Simulation summary

GeSi5 (P2), neutral vacancy on the Si sublattice (V_Si) (site 5 of 5), supercell size: 48 atoms, chemical potential limit: Ge-rich | DFT (r2SCAN) | formation energy: 3.9 eV
ZnCuLa2Si2 (P-6m2), (11-20) facet, t_film = 4.2 Å | DFT (r2SCAN) | surface energy: 1.3 J/m²
Hf2CSe MAX phase, neutral Se on the C site (Se_C), 32-atom cell, chemical potentials of the pure elements | SevenNet-l3i5 (machine-learned potential) | formation energy: 1.3 eV
MgGe2I6 (C2/m), 2D slab, 1L nanosheet | r2SCAN+rVV10 | cleavage energy: 0.2 J/m²
CuHfSiAs (P4/nmm), (1 0 0) facet, t_film = 7.2 Å | PET-OMat-S (machine-learned potential) | surface energy: 1.5 J/m²
Ga5Co2La (Immm), (0 1 0) facet, t_film = 13.7 Å | DFT (r2SCAN) | density of states within about 0.2 eV of the Fermi level: 0.477 states/eV per atom
NaLiV2S4 (P-3m1) | GW (G₀W₀@r2SCAN) | theoretical band gap: 0.8 eV
Bi2PdRuHf2 (Fdd2), substitutional Pt on the Pd site (Pt_Pd), sublattice concentration 1/4 | Hartree-Fock | theoretical widest gap near the Fermi level: 4.598 eV | theoretical gap between filled and empty levels: 4.598 eV
Ga8Ni3Ca3 (P-1), substitutional Zn on the Ga site (Zn_Ga) (7-fold site), sublattice concentration 1/16 | PET-MAD-S 1.6 (machine-learned potential) | substitution energy: 0.4 eV
bismuth selenoiodide (BiSeI) (P21/m), 2D slab, 2-layer | rVV10 | electron affinity: 4.8 eV; vs experiment: BiSeI (Pnma): electron affinity = 4.1 eV (film, UPS ionisation energy minus the measured optical gap)
Sn3TaS4Se4 (Pm) | mBEEF | density of states within about 0.4 eV of the Fermi level: 0.237 states/eV per atom
ordered Sn0.5Ge0.5Te (Fdd2), neutral vacancy on the Ge sublattice (V_Ge), 32-atom cell, chemical potentials of the pure elements | MACE-MPA-0 (machine-learned potential) | formation energy: 0.1 eV
Co9MoTa2 (P-3m1), neutral vacancy on the Ta sublattice (V_Ta), 36-atom cell, chemical potentials of the pure elements | TM (remark: doubtful: it includes the strain energy of another functional's geometry) | formation energy: 4.6 eV
InNa4Br5 (I4/m), (1 0 0) facet, t_film = 4.8 Å | hybrid DFT (HSE06) | mean distance to the nearest neighbour: 2.877 Å | distance between the film's outermost nuclei: 4.109 Å | shortest distance between two atoms: 2.791 Å
AgPdCa2P2 (Amm2) | DFT (PBEsol) | density of states within about 0.4 eV of the Fermi level: 0.309 states/eV per atom
Ni4LaSi2 (I4/mcm), (1 0 1) facet, t_film = 12.8 Å | DFT (PBEsol) | density of states within about 0.2 eV of the Fermi level: 0.639 states/eV per atom
InGa5N5Sb (P3m1), neutral Ga vacancy (site 5 of 5), 36-atom cell | DFT (r2SCAN) | density of states within about 0.4 eV of the Fermi level: 0.151 states/eV per atom
ordered Ta0.5Nb0.5Au2 (Cmmm) | PET-OMat-S (machine-learned potential) | shear modulus (Hill average): 64.66 GPa | Young's modulus (Hill average): 173.4 GPa | energy of mixing from NbAu2 and TaAu2 in the P6/mmm structure: 0.529 meV/atom | Poisson's ratio (Hill average): 0.341 | longitudinal speed of sound in a polycrystal: 3.989 km/s | transverse speed of sound in a polycrystal: 1.961 km/s
GaZnPdRh (P4mm), (1 1 0) facet, t_film = 10.7 Å | hybrid DFT (HSE06) (remark: doubtful: it includes the strain energy of another functional's geometry) | surface energy: 1.4 J/m²
RuAl8, (100) film, about 13 Å thick ({110} on the underlying cubic axes), with Ga for the outermost Al | hybrid DFT (HSE06) | work function: 4.1 eV
TaTi2Ge6 (C222), (0 0 1) facet, t_film = 6.7 Å | DFT (r2SCAN) | surface energy: 1.7 J/m²
AgAuTiMg (F-43m), (1 1 0) facet, t_film = 4.6 Å | DFT (r2SCAN) | mean distance to the nearest neighbour: 2.675 Å | distance between the film's outermost nuclei: 2.696 Å | shortest distance between two atoms: 2.584 Å
MnCrV2 (Fm-3m), (1 1 0) facet, t_film = 4.0 Å | HISS | theoretical band gap: 0.0 eV
Al2CuIr (Cmme), neutral Al on the Ir site (Al_Ir), supercell of 32 atoms | DFT (r2SCAN) | mean outward shift of the defect site's first shell of neighbours: 0.019 Å | largest shift of a host atom: 0.141 Å